alpha-V2O5 (space group Pmmn), -1% biaxial strain in the (001) plane | HSE06 | theoretical lowest direct band-gap energy E_dir: 3.829 eV; vs measured: unstrained V2O5 (Pmmn): smallest direct gap 2.3 eV (powder, diffuse reflectance)
Zn6SeSTe4 (space group I222) | RS-DDH | theoretical lowest direct band-gap energy E_dir: 1.070 eV
AlB2N3 (space group Cm), -1% uniaxial strain along [100] | PBE0 | theoretical lowest direct band-gap energy E_dir: 5.376 eV
rutile germanium dioxide (space group P42/mnm), applied [001]–[100] shear of +1.5% | WC | theoretical lowest direct band-gap energy E_dir: 1.414 eV; vs measured: unstrained GeO2 (rutile, P42/mnm): band gap 4.68 eV (10 K, optical absorption)
PbAg2GeCl6 (space group R3) | B3PW91 | theoretical lowest direct band-gap energy E_dir: 4.648 eV
ScTlGeBr6 (space group P312) | CAM-B3LYP | theoretical lowest direct band-gap energy E_dir: 6.550 eV
Ge4S2SeTe (space group Cm) | HSE06 | theoretical lowest direct band-gap energy E_dir: 0.549 eV
orthorhombic AgCNS (space group Pnnm) | M05-2X | theoretical lowest direct band-gap energy E_dir: 6.101 eV
ZrSiC2 (space group P63mc) | HSE06 | theoretical lowest direct band-gap energy E_dir: 1.619 eV
Cd3HgSeTe3 (space group R3m) | HSE06 | theoretical lowest direct band-gap energy E_dir: 0.501 eV | mh* (harmonic average over directions): 0.168 m₀
SnHgCl6 (space group R-3) | HSE06 | theoretical lowest direct band-gap energy E_dir: 2.655 eV | mh* (harmonic average over directions): 1.552 m₀
GaInSc2O6 (space group P-3m1), at p = 1.5 GPa | r2SCAN | theoretical lowest direct band-gap energy E_dir: 2.825 eV